{"compound": "Sn7C", "space_group": "Pmm2", "method": "HSE06", "formation energy per atom [eV atom⁻¹]": 0.41}
{"compound": "KScSSe", "space_group": "P3m1", "method": "HSE06", "calculated direct gap E_g,dir [eV]": 3.054}
{"compound": "MgZnHg2S4", "space_group": "I-42m", "system": "on the lattice of MgCdHg2S4", "method": "HSE06", "lowest optical phonon frequency at Γ (imaginary shown as negative) [cm^-1]": 35.91}
{"compound": "GaAl3As2Sb2", "space_group": "P3m1", "method": "r2SCAN", "cell volume per atom [Å³/atom]": 26.1}
{"compound": "ordered ZnS0.25Te0.75", "space_group": "P3m1", "method": "PBEsol+U", "directionally averaged hole effective mass (harmonic mean) [mₑ]": 0.263}
{"compound": "Ca2ZrTiN4", "space_group": "P4mm", "method": "r2SCAN+SOC", "formation energy per atom [eV atom⁻¹]": -1.59}
{"compound": "Hg3SSe2", "space_group": "P31m", "method": "Stillinger-Weber (force field)", "modulus of rigidity (Hill average) [GPa]": 20.45, "Hill-averaged Young's modulus [GPa]": 54.77, "elastic stiffness coefficient c11 [GPa]": 85.58, "elastic stiffness coefficient c12 [GPa]": 44.44, "elastic stiffness coefficient c13 [GPa]": 40.12, "elastic stiffness coefficient c33 [GPa]": 89.58}
{"compound": "MgCd2HgTe4", "space_group": "P-42m", "method": "HISS", "calculated energy band gap [eV]": 1.79}
{"compound": "GaBAsSb", "space_group": "I2_12_12_1", "method": "PET-OMat-S+D3(BJ) (machine-learned potential)", "modulus of rigidity (Hill average) [GPa]": 50.84, "Hill-averaged Young's modulus [GPa]": 125.8, "maximum phonon frequency at Γ (simulation cell) [cm^-1]": 567.2, "Poisson's ratio (Hill)": 0.237, "empirical Vickers hardness estimate [GPa]": 7.676, "longitudinal wave speed c_L in a polycrystal [km s⁻¹]": 5.083}
{"compound": "K2CuAuO4", "space_group": "Amm2", "method": "PBEsol+U", "m_e* [mₑ]": 1.31}
{"compound": "NaZr2BiTe2", "space_group": "R-3m", "method": "r2SCAN", "remark": "without LO-TO splitting", "highest Γ-point phonon frequency [cm^-1]": 191}
{"compound": "YCuSn", "space_group": "P6_3mc", "system": "on the lattice of ZrCuSn", "method": "HSE06", "DOS within ~0.2 eV of E_F [states/eV per atom]": 0.121}
{"compound": "BaS2", "space_group": "Immm", "method": "PBEsol", "lowest optical phonon frequency at Γ (imaginary shown as negative) [cm^-1]": 95.89}
{"compound": "Mg5OTe4", "space_group": "I-4m2", "method": "HSE06", "calculated energy band gap [eV]": 3.11}
{"compound": "ZnS", "space_group": "P3m1", "system": "+2.4% biaxial strain in the (0001) plane", "lab value": "unstrained ZnS (phase not stated): band gap = 3.7 eV (bulk)", "method": "HSE06", "calculated energy band gap [eV]": 3.17}
{"compound": "ScVO4", "space_group": "P2/c", "lab value": "ScVO4 (I41/amd): volume = 11.79 Å³/atom (296 K, diffraction)", "method": "PET-OMat-S (machine-learned potential)", "cell volume per atom [Å³/atom]": 10.9}
{"compound": "Tl2Ga2AlN5", "space_group": "R3m", "method": "PBEsol", "B_0 [GPa]": 147}
{"compound": "ordered Ta0.25Nb0.75Pd", "space_group": "I4/mmm", "method": "PBEsol", "cell volume per atom [Å³/atom]": 15.8}
{"compound": "ordered Zr0.5Ti0.5Fe", "space_group": "P4/mmm", "method": "rMS-RPBEl", "remark": "doubtful", "average Fermi velocity [10⁵ m/s]": 3.437}
{"compound": "ordered MoSe0.5Te1.5", "space_group": "Pm", "system": "-3% uniaxial strain along [100]", "method": "r2SCAN+D3(BJ)", "DOS within ~0.2 eV of E_F [states/eV per atom]": 0.173, "energy difference ΔE with respect to the unstrained lattice [meV/atom]": 9.274, "σ (uniaxial, tension positive) [GPa]": -4.026}
{"compound": "skippenite (Bi2Se2Te)", "space_group": "R-3m", "system": "+3.6% shear strain between [1-100] and [11-20]", "method": "optB86b-vdW", "energy difference ΔE with respect to the unstrained lattice [meV/atom]": 3.375, "shear stress component [GPa]": 0.979}
{"compound": "cubic GeTe", "lab value": "volume = 26.81 Å³/atom (diffraction)", "method": "LDA", "cell volume per atom [Å³/atom]": 25.0}
{"compound": "Ba2ZrSnN4", "space_group": "I-4", "method": "r2SCAN", "lowest optical phonon frequency at Γ (imaginary shown as negative) [cm^-1]": 96.98, "ε_∞ (isotropic average)": 5.968, "n_avg (long-wavelength limit, mean over directions)": 2.443, "optical anisotropy Δn (n_e − n_o)": -0.150}
{"compound": "Ta3NbV4Al4", "space_group": "Pmm2", "method": "PBEsol", "cell volume per atom [Å³/atom]": 15.2}
{"compound": "YAlN2", "space_group": "P3m1", "system": "-1% biaxial strain in the (10-10) plane", "method": "PET-OMAD-S (machine-learned potential)", "cell volume per atom [Å³/atom]": 14.0}
{"compound": "LaYAuZn", "space_group": "P4mm", "method": "r2SCAN", "cell volume per atom [Å³/atom]": 24.6}
{"compound": "Sr2Zn2In2Al3Ga", "space_group": "C2", "method": "rev-vdW-DF2", "DOS within ~0.2 eV of E_F [states/eV per atom]": 0.304}
{"compound": "MnPd2PtO6", "space_group": "Cmmm", "system": "+1.5% biaxial strain in the (001) plane, other dimensions held", "method": "MACE-MPA-0 (machine-learned potential)", "energy difference ΔE with respect to the unstrained lattice [meV/atom]": 6.111, "half-trace of the in-plane stress tensor (compression negative) [GPa]": 5.453}
{"compound": "ZrMo2C", "space_group": "Cmmm", "method": "r2SCAN+SOC", "formation energy per atom [eV atom⁻¹]": -0.25}
{"compound": "Rh3Cu", "space_group": "P4/mmm", "method": "PBEsol", "cell volume per atom [Å³/atom]": 13.1}
{"compound": "ZrSi3CGe3", "space_group": "Pmm2", "method": "PBEsol", "calculated energy band gap [eV]": 0.00}
{"compound": "alpha-ThSi2-type LaSi2", "space_group": "I4_1/amd", "method": "rev-vdW-DF2", "lowest optical phonon frequency at Γ (imaginary shown as negative) [cm^-1]": 107.0}